Simulation summary

Task: estimate the DFT-PBEsol result for Ca3Al2Se6 (calcium aluminum selenide) (space group R3, No. 146).
Answer: volume 27.7 Å3/atom

Task: estimate the PET-MAD-S 1.6 (machine-learned potential) result for Mg4ZnTe5 (magnesium zinc telluride) (space group R3m, No. 160).
Answer: volume 32.6 Å3/atom

Q: What does PET-OMat-S+D3(BJ) (machine-learned potential) give for LiSrP (lithium strontium phosphide) (space group P-6m2, No. 187)?
A: The volume is 21.5 Å3/atom.

Q: What does r2SCAN+D3(BJ) give for C2BiO3 (space group C2/m, No. 12) (-0.8% (100) biaxial strain)?
A: The volume is 13.6 Å3/atom.

Q: What does DFT-PBEsol give for rock-salt SrO (uniaxial strain ε = +0.75% along [001])?
A: The volume is 16.9 Å3/atom.
Experimentally, unstrained SrO (Fm-3m) has a volume of 14.99 Å³/atom (diffraction).

Q: What does DFT (r2SCAN) give for SrCuSeF (space group P4/nmm)?
A: The volume is 18.1 Å3/atom.
When it is measured, the volume is 18.25 Å³/atom (diffraction).

Q: What does DFT-PBEsol give for MgLi2SnTe4 (magnesium lithium tin telluride) (space group I-4, No. 82) (external pressure of 3 GPa)?
A: The volume is 29.2 Å3/atom.

Task: estimate the DFT (r2SCAN) result for CsRbLu2O4 (cesium rubidium lutetium oxide) (space group P-6m2, No. 187).
Answer: volume 16.9 Å3/atom

Task: estimate the DFT-PBEsol result for CaAgCuSi2 (calcium silver copper silicide) (space group I-4m2, No. 119).
Answer: volume 17.2 Å3/atom

Task: estimate the DFT (r2SCAN) result for intermetallic TiFePt2 (space group Fmmm, No. 69).
Answer: volume 14.4 Å3/atom

Task: estimate the DFT (r2SCAN) result for HfPdCuSi2 (hafnium palladium copper silicide) (space group I-4m2, No. 119).
Answer: volume 14.8 Å3/atom

Task: estimate the DFT (r2SCAN) result for TiRh2Ge2 (titanium rhodium germanide) (space group I4/mmm, No. 139).
Answer: volume 15.9 Å3/atom

Task: estimate the MEAM (force field) result for intermetallic NiAl3 (space group C2/m, No. 12) (uniaxial strain ε = +2% along [100]).
Answer: volume 14.1 Å3/atom

Q: What does PET-MAD-S 1.6+D3(BJ) (machine-learned potential) give for Rb2NaAgTiSe4 (space group C222, No. 21)?
A: The volume is 30.2 Å3/atom.

Q: What does r2SCAN+D3(BJ) give for NbOCl2Br (space group C2/m, No. 12)?
A: The volume is 24.1 Å3/atom.

Task: estimate the DFT (r2SCAN) result for NbGaCl6 (niobium gallium chloride) (space group R-3, No. 148).
Answer: volume 27.5 Å3/atom